Simulation summary

Compound, Space group, Case, experiment, Functional, Result
In3AlSbP2As, Ima2, +2% biaxial strain in the (001) plane, -, PBE0, calculated band gap 1.3 eV
SiSe2, Ibam, at 2 GPa, SiSe2 (Ibam) at ambient pressure: volume 28.25 Å³/atom (diffraction), HSE06+D3, volume 26 Å³/atom